Calculations on SrSiF (C2/m) with GGA-PBEsol yield a V/N of 20 Å^3/atom. Calculations on orthorhombic InGaAl₆P₄As₄ (Imm2) with r2SCAN meta-GGA yield a V/N of 22 Å^3/atom. Calculations on rhombohedral Nb₃Mo₃Pt₂ (R32) with SevenNet-0 (machine-learned potential) yield a V/N of 17 Å^3/atom. Calculations on trigonal MgYNi₂Si₂ (P3̄m1) with GGA-PBEsol yield a V/N of 15 Å^3/atom. With MACE-MPA-0 (machine-learned potential), we obtain for CdCo2F6 (P-31m) a V/N of 14 Å^3/atom. With rVV10, we obtain for trigonal Ge₂Te₃ (P3̄1m) a V/N of 31 Å^3/atom. Calculations on tetragonal SrMnNiGe₂ (I4̄m2) with GGA-PBEsol yield a V/N of 18 Å^3/atom. Calculations on tetragonal YPd₂Sn₂ (P4/nmm) with PET-OMat-S (machine-learned potential) yield a V/N of 22 Å^3/atom. With PET-OMAD-S (machine-learned potential), we obtain for tetragonal Mg₅IrPd₄ (P4/mmm) a V/N of 15 Å^3/atom. Calculations on tetragonal Sc₃RhGa₂ (P4/mmm) with PET-OMAD-S (machine-learned potential) yield a V/N of 17 Å^3/atom. Calculations on hexagonal LuTeH (P6̄m2) with HSE06 hybrid DFT yield a V/N of 18 Å^3/atom. Calculations on orthorhombic IrRh (Pmmn) with SevenNet-l3i5 (machine-learned potential) yield a V/N of 14 Å^3/atom. Calculations on tetragonal Cs₂AgF₄ with GGA-PBEsol yield a V/N of 20 Å^3/atom. Experiment gives it a volume of 21.27 Å³/atom (diffraction). Calculations on YCoRhB2C (I-4m2) with SevenNet-0 (machine-learned potential) yield a V/N of 12 Å^3/atom. With PET-MAD-S 1.6 (machine-learned potential), we obtain for tetragonal CdPbP₂ (I4̄2d) a V/N of 27 Å^3/atom. With PET-OMat-S (machine-learned potential), we obtain for L12 YbPd₃ a V/N of 17 Å^3/atom. As measured, it has a volume of 16.44 Å³/atom (diffraction). Calculations on orthorhombic ZrRh (Cmcm) with PET-OMAD-S (machine-learned potential) yield a V/N of 18 Å^3/atom. Experimentally, ZrRh (Pm-3m) has a volume of 17.24 Å³/atom (diffraction). With SevenNet-0 (machine-learned potential), we obtain for tetragonal MnSi₂ (manganese disilicide) (I4/mmm) a V/N of 11 Å^3/atom. With r2SCAN+D3(BJ)-ATM, we obtain for monoclinic Mo₃VSe₇Te (Cm) a V/N of 21 Å^3/atom. Calculations on SmTlTe2 (R-3m) with MACE-MPA-0 (machine-learned potential) yield a V/N of 37 Å^3/atom. With HSE06 hybrid DFT, we obtain for monoclinic Sr₂ZnO₃ (C2/c) a V/N of 15 Å^3/atom. With MACE-MPA-0 (machine-learned potential), we obtain for rhombohedral YBi₃C₆N₁₂ (R3) a V/N of 17 Å^3/atom. Calculations on tetragonal Ti₂Co (I4/mmm) with GGA-PBEsol yield a V/N of 14 Å^3/atom. In experiments on Ti2Co (Fd-3m), the volume is 12.70 Å³/atom (diffraction). With r2SCAN meta-GGA, we obtain for orthorhombic Cu₄Zn₂SiGeSe₈ (Amm2) a V/N of 21 Å^3/atom. With PET-OMat-S (machine-learned potential), we obtain for orthorhombic perovskite bismuth indate (Pna2₁) a V/N of 15 Å^3/atom. In experiments on it, the volume is 13.99 Å³/atom (diffraction). Calculations on orthorhombic ScPd₄ZnIn₂ (Immm) with MACE-MPA-0 (machine-learned potential) (remark: doubtful: it relaxed to a cell whose proportions differ from the given one's by over 8%) yield a V/N of 17 Å^3/atom. Calculations on TiNb3 (Fm-3m) with r2SCAN+SOC yield a V/N of 18 Å^3/atom. Calculations on triclinic Au₃Sn₂Sb₂ (P1̄) with r2SCAN meta-GGA yield a V/N of 24 Å^3/atom. Calculations on monoclinic Ag₃Br₄Cl (Cm) with PET-OMat-S (machine-learned potential) yield a V/N of 30 Å^3/atom. With GGA-PBEsol, we obtain for TiFeCoSn (F-43m) a V/N of 13 Å^3/atom. With r2SCAN meta-GGA, we obtain for orthorhombic YScN₂ (Pmmm) a V/N of 13 Å^3/atom. With GGA-PBEsol, we obtain for orthorhombic ReFeP (Pnma) a V/N of 12 Å^3/atom.